PaBr5 (P21/c): theory against experiment

### Formation energy
| source | value | notes |
|---|---|---|
| r2SCAN+rVV10 | -1.562 eV/atom | calculated |
| experiment | -864.9 kJ/mol, or -1.494 eV/atom | formation enthalpy, 298 K, solution calorimetry |